Simulation summary

## Sc₂F₃Br₃ (R3)
r2SCAN+D3(BJ) results
remark: doubtful: it includes the strain energy of another functional's geometry
formation energy per atom: -3.11 eV atom⁻¹

## tungsten triselenide (WSe₃) (P4̄2₁m)
TPSS results
remark: doubtful: it includes the strain energy of another functional's geometry
formation energy per atom: 0.06 eV atom⁻¹

## tetragonal lead(II) titanate (P4mm)
LDA results
remark: doubtful: it includes the strain energy of another functional's geometry
formation energy per atom: -2.60 eV atom⁻¹
measured: formation enthalpy = -286.5 kcal/mol, or -2.485 eV/atom (distorted CaTiO3 type, 298 K)

## Zr₂TiO₆ (I4/mmm)
SCAN results
remark: doubtful: it includes the strain energy of another functional's geometry
formation energy per atom: -3.54 eV atom⁻¹

## ZrMoN2 (P-6m2)
WC results
formation energy per atom: -1.26 eV atom⁻¹

## Fe₂Co₃Ag₃ (P4mm)
PBEsol results
remark: doubtful: it includes the strain energy of another functional's geometry
formation energy per atom: 0.27 eV atom⁻¹

## α-VSO₅, ferromagnetic
PBEsol results
formation energy per atom: -1.76 eV atom⁻¹
measured: VSO5 (phase not stated): formation enthalpy = -1309 kJ/mol (298 K)

## Li₃Al (I4/mmm)
PBE results
formation energy per atom: -0.09 eV atom⁻¹

## Cs₄Ti₂S₅ (Cm)
PBEsol results
formation energy per atom: -1.16 eV atom⁻¹

## MnCo₂NiB₂ (Cm)
PBE results
remark: doubtful: it includes the strain energy of another functional's geometry
formation energy per atom: -0.24 eV atom⁻¹

## lithium aluminium oxide (LiAlO₂) (R3̄m)
r2SCAN results
remark: doubtful: it includes the strain energy of another functional's geometry
formation energy per atom: -2.68 eV atom⁻¹
measured: LiAlO2 (P41212): formation enthalpy = -1190 kJ/mol (298 K, Kubaschewski's thermochemical tables)

## Mg₂PBr (P6̄m2)
MACE-MPA-0 (machine-learned potential) results
remark: doubtful: it includes the strain energy of another functional's geometry
formation energy per atom: -0.26 eV atom⁻¹

## zirconium(IV) oxide (ZrO₂) (Pca2₁)
LDA results
remark: doubtful: it includes the strain energy of another functional's geometry
formation energy per atom: -3.82 eV atom⁻¹
measured: ZrO2 (phase not stated): formation enthalpy = -1097.5 kJ/mol (single crystal, 298.15 K, combustion calorimetry)

## BaAuTeF (P4/nmm)
PBE+D3(BJ) results
formation energy per atom: -1.89 eV atom⁻¹

## In3B3N5As (P3m1)
rev-vdW-DF2 results
formation energy per atom: 0.00 eV atom⁻¹

## LiCdC12 (P6/mmm)
PBE results
remark: doubtful: it relaxed to a cell whose proportions differ from the given one's by over 8%
formation energy per atom: -0.07 eV atom⁻¹